Calculated properties

| crystal | space group | case | functional | remark | result | observed |
|---|---|---|---|---|---|---|
| CoNiSe$_{2}$ | P$\bar{3}$m1, no. 164 | +2% biaxial (0001) strain at constant perpendicular cell length | PBEsol | - | density of electronic states g(E) within roughly 0.2 eV on either side of the Fermi level 0.873 states/eV per atom; average band velocity magnitude at E$_{F}$ 3.210 10⁵ m/s; elastic strain energy 10.82 meV/atom; average in-plane stress (tensile positive) 5.958 GPa | - |
| double perovskite Cs2AgInBr6 | Fm-3m | - | HSE06 | - | theoretical bandgap energy 1.34 eV | optical gap = 2.36 eV (powder, diffuse reflectance) |
| AsGaInSb | Pmm2, no. 25 | pressure: 2 GPa | r²SCAN | - | density of electronic states g(E) within roughly 0.2 eV on either side of the Fermi level 0.351 states/eV per atom | - |
| BaO$_{6}$SSn | F$\bar{4}$3m, no. 216 | - | LDA | - | mean atomic volume 12.2 Å^3/atom | - |
| Ag$_{2}$PbS$_{4}$Sn | C2/m, no. 12 | - | r²SCAN | - | density of electronic states g(E) within roughly 0.2 eV on either side of the Fermi level 0.211 states/eV per atom | - |
| GeMg$_{2}$O$_{6}$Sn | R3, no. 146 | under biaxial strain of -0.5% in the (0001) plane | PBE | - | mean atomic volume 10.8 Å^3/atom | - |
| Au$_{4}$PbSb$_{4}$Si | Amm2, no. 38 | - | PBEsol | - | lattice parameter a 14.11 Å; b-axis lattice constant 3.104 Å; unit-cell parameter c 11.39 Å; calculated density 10.05 g/cm3; mean NN distance 2.641 Å | - |
| SnTe$_{2}$Zn | - | 2D sheet, ε$_{biax}$ = +1.5% in plane | PBEsol | without LO-TO splitting | top zone-centre optical mode 206 cm-1 | - |
| Al$_{2}$AsInSb$_{2}$ | P3m1, no. 156 | - | PBE | doubtful | G$_{H}$ 23.55 GPa; Young's modulus E in the Hill approximation 60.80 GPa; c$_{11}$ 79.56 GPa; c$_{12}$ 37.74 GPa; c$_{13}$ 25.95 GPa; c$_{33}$ 98.18 GPa | - |
| NbS$_{4}$Sn | P$\bar{6}$m2, no. 187 | - | PBE+D3(BJ) | without LO-TO splitting | top zone-centre optical mode 367 cm-1 | - |
| InF3 | R-3c | at 15 GPa | r²SCAN | - | lattice parameter a 4.772 Å; unit-cell parameter c 14.27 Å; calculated density 6.080 g/cm3; mean NN distance 2.039 Å; minimum first-shell coordination distance d$_{min}$ of F 2.039 Å; longest F bond length in the first coordination shell 2.039 Å | InF3 (R-3c) at ambient pressure: a = 5.41, c = 14.377 Å (diffraction); InF3 (hexagonal, R-3c) at ambient pressure: density = 4.39 g/cm³ (298 K) |
| Ta3VC4 | Pm-3m | - | PBEsol | - | density of electronic states g(E) within roughly 0.2 eV on either side of the Fermi level 0.423 states/eV per atom | - |
| AlGaInSb$_{3}$ | P3m1, no. 156 | - | PBEsol | - | calculated density 5.177 g/cm3; mean NN distance 2.683 Å; lattice parameter a 4.436 Å; unit-cell parameter c 10.86 Å; avg. NN distance at the Sb site (4 neighbors) 2.717 Å | - |
| CoPdRu$_{2}$ | P4/mmm, no. 123 | - | PBE | - | ΔE$_{f}$ 0.20 eV atom⁻¹ | - |
| LaO$_{3}$Sc | C2/m, no. 12 | pressure: 6 GPa | PBE | - | theoretical minimum direct energy gap 3.872 eV | LaO3Sc (Pnma) at ambient pressure: band gap = 6.0 eV (onset of optical conductivity) |
| AlN$_{4}$ScY$_{2}$ | P2/m, no. 10 | - | r²SCAN | - | mean atomic volume 12.3 Å^3/atom | - |
| cubic perovskite BaO$_{3}$Zr | - | +1.2% uniaxial strain parallel to [111] | revPBE | - | hole effective mass m$_{h}$* harmonically averaged over directions 1.274 mₑ; elastic strain energy 1.340 meV/atom; uniaxial stress (tension positive) 2.522 GPa | - |
| HgIPZn | Pmm2, no. 25 | under biaxial strain of +2% in the (001) plane | PET-OMAD-S (machine-learned potential) | - | mean atomic volume 28.4 Å^3/atom | - |
| CaO$_{9}$Sr$_{2}$Zr$_{3}$ | Cmmm, no. 65 | - | LDA | - | ΔE$_{f}$ -3.61 eV atom⁻¹ | - |
| ClO$_{4}$Tl | F$\bar{4}$3m, no. 216 | under biaxial strain of +1.5% in the (001) plane | PET-OMAD-S (machine-learned potential) | - | elastic strain energy 0.524 meV/atom; average in-plane stress (tensile positive) 0.272 GPa | - |
| TiBiAl2O6 | R3 | - | PBEsol | - | lattice parameter a 5.181 Å; unit-cell parameter c 13.29 Å; calculated density 6.560 g/cm3; mean NN distance 1.948 Å; minimum first-shell coordination distance d$_{min}$ of Bi 2.306 Å; longest Bi bond length in the first coordination shell 2.469 Å | - |
| ordered Cd$_{0.5}$Zn$_{0.5}$Te | R$\bar{3}$m, no. 166 | - | PBEsol | - | mean atomic volume 24.6 Å^3/atom | - |
| CrCs$_{2}$KO$_{3}$ | P2$_{1}$3, no. 198 | - | PBE+U | - | lattice parameter a 9.049 Å | - |
| GaTe | - | 2D sheet | PBEsol | - | ΔE$_{f}$ -0.29 eV atom⁻¹ | - |
| Si$_{8}$TaTiZr$_{2}$ | P2, no. 3 | under +2.25% shear between [100] and [010] | MACE-MPA-0 (machine-learned potential) | - | elastic strain energy 1.824 meV/atom; shear stress component 1.707 GPa | - |
| Cu2AuGa | Fm-3m | - | PET-OMat-S (machine-learned potential) | - | lowest zone-centre optic mode frequency (negative when imaginary) 115.2 cm-1 | - |
| ordered FeTe$_{0.5}$Se$_{0.5}$ | R$\bar{3}$m, no. 166 | - | PET-OMat-S (machine-learned potential) | - | mean atomic volume 16.5 Å^3/atom | - |
| Ge2SSe3 | C2 | -1.6% uniaxial strain along [001] | r²SCAN | - | mean atomic volume 27.0 Å^3/atom | - |
| Ge$_{3}$Si$_{2}$Sn | I$\bar{4}$m2, no. 119 | under biaxial strain of +2% in the (001) plane | PBE | - | elastic strain energy 6.751 meV/atom; average in-plane stress (tensile positive) 2.097 GPa | - |
| Ga$_{3}$SeTe$_{2}$ | - | 2D sheet, ε$_{biax}$ = +1.5% in plane | PBE | - | mean NN distance 2.554 Å; distance between the outermost atomic planes 5.250 Å; minimum first-shell coordination distance d$_{min}$ of Se 2.492 Å; longest Se bond length in the first coordination shell 2.574 Å | - |
| AlBN$_{2}$ | P$\bar{6}$m2, no. 187 | pressure: 6 GPa | LDA | - | electron band mass 0.45 mₑ | - |
| Sc2InAlN4 | P3m1 | - | PET-OMAD-S (machine-learned potential) | - | ΔE$_{f}$ -1.20 eV atom⁻¹ | - |